Computed values

* Y2BiAlO6 (Fm-3m): PET-OMat-S (machine-learned potential) mean atomic volume 14 A^3/atom
* lithium niobium oxide LiNbO3 (P2_1/c), under uniaxial strain of +1.5% in the [010] direction: PBEsol mean atomic volume 12 A^3/atom [experiment: unstrained LiNbO3 (R3c): volume = 10.63 Å³/atom (293 K, diffraction)]
* InAgSi2O6 (I-42m): MACE-MPA-0 (machine-learned potential) mean atomic volume 10 A^3/atom
* InGa3TeSe3 (P3m1), +1.5% (0001) biaxial strain: r2SCAN+rVV10 mean atomic volume 28 A^3/atom
* cadmium tin oxide CdSnO3 (C2/m), -2% (001) biaxial strain: r2SCAN mean atomic volume 13 A^3/atom
* molybdenum rhenium sulfide Mo3ReS8 (P-6m2), -1.2% (0001) biaxial strain: PBE+D3(BJ) mean atomic volume 17 A^3/atom
* HgSbSe2 (R-3m): SevenNet-0 (machine-learned potential) mean atomic volume 26 A^3/atom
* Si2GeO6 (C222), +0.8% (001) biaxial strain: rigid-ion Morse (force field) mean atomic volume 15 A^3/atom
* HfO2 (P42/nmc): PET-OMat-S+D3(BJ) (machine-learned potential) mean atomic volume 11 A^3/atom [experiment: HfO2 (P21/c): volume = 11.53 Å³/atom (diffraction)]
* calcium titanium lead oxide Ca2TiPbO6 (P4/mmm): PBEsol mean atomic volume 13 A^3/atom
* tetragonal PbTiO3 (P4mm), +3.6% biaxial strain in the (100) plane: PBEsol mean atomic volume 13 A^3/atom [experiment: unstrained PbTiO3 (P4mm): volume = 12.63 Å³/atom (diffraction)]
* hafnium platinum nickel germanide Hf4Pt3NiGe4 (R3m): r2SCAN mean atomic volume 19 A^3/atom
* Li-Mg-Pt compound LiMg2Pt (Fm-3m): PET-OMAD-S (machine-learned potential) mean atomic volume 16 A^3/atom
* titanium zirconium germanide TiZr2Ge (R-3m): r2SCAN (remark: not the ground state) mean atomic volume 19 A^3/atom
* Co-Fe compound CoFe (Imma): MACE-MPA-0 (machine-learned potential) mean atomic volume 12 A^3/atom [experiment: CoFe (Pm-3m): volume = 11.66 Å³/atom (diffraction)]
* Li3As2SbO6 (C2/m): MACE-MPA-0 (machine-learned potential) mean atomic volume 12 A^3/atom